When Zn2Si2Se3Te3 (Cm) is calculated with PBE+D3(BJ), the formation energy from the elements is -0.13 eV atom⁻¹. When CdI2-type titanium ditelluride is calculated with vdW-DF-cx (remark: without LO-TO splitting), the highest optical phonon frequency at Γ is 256 1/cm. When L11 PtCu (R-3m) (+1% uniaxial strain along [0001]) is calculated with MEAM (force field), the energy difference ΔE with respect to the unstrained lattice is 0.563 meV per atom and the uniaxial stress (tension positive) is 1.303 GPa. In experiments on unstrained SrC2N2S2 (C2/c), the volume is 19.12 Å³/atom (diffraction). When SrC2N2S2 (C2/c) (ε_biax = -1% in the (001) plane) is calculated with PET-OMAD-S (machine-learned potential), the atomic volume is 18.3 Å³/atom. We ran PET-OMat-S+D3(BJ) (machine-learned potential) on ordered Ga0.75In0.25N (Cmmm) and found that its formation energy from the elements is -0.06 eV atom⁻¹. We ran DFT-LDA on Na5LiS6 (Amm2) (ε_biax = -2.25% in the (001) plane) and found that its calculated bandgap is 0.48 eV. When Sn3GeSi2N8 (C2) (+0.8% uniaxial strain along [010]) is calculated with GGA-PBE, the directionally averaged hole effective mass (harmonic mean) is 1.579 m_0, the energy difference ΔE with respect to the unstrained lattice is 0.270 meV per atom and the uniaxial stress (tension positive) is 0.909 GPa. When InGaSb2N4 (P3m1) is calculated with PET-OMAD-S (machine-learned potential), the formation energy from the elements is 0.30 eV atom⁻¹. We ran GGA-PBEsol on ordered Hf0.25Zr0.75C (Pm-3m) (uniaxial [111] strain of -2%) and found that its atomic volume is 12.4 Å³/atom. When Sn3SiC4 (P-43m) is calculated with HSE06@PBE, the calculated bandgap is 2.37 eV. When scheelite thorium germanate (ε_biax = -1.5% in the (001) plane) is calculated with GGA-PBEsol, the m_e* is 0.58 m_0. When GaAl2Sb3 (Imm2) (uniaxial [010] strain of +2.25%) is calculated with GGA-PBEsol (remark: doubtful), the average high-frequency dielectric constant is 14.31 and the long-wavelength refractive index n_∞ averaged over polarisation directions is 3.783. When a two-dimensional crystal of BN (boron nitride) is calculated with DFT-LDA, the lowest zone-center optical phonon frequency (negative if imaginary) is 819.4 1/cm. When Mg2Cl3Br (P-6m2) is calculated with GGA-PBE, the formation energy from the elements is -1.62 eV atom⁻¹. When zinc-blende Si0.5Ge0.5 is calculated with GGA-PBE, the calculated smallest valence-to-conduction band gap at the same k-point is 1.690 eV. We ran GGA-PBEsol on MgMnOSe (Pm) and found that its maximum site-projected spin moment is 4.606 μ_B.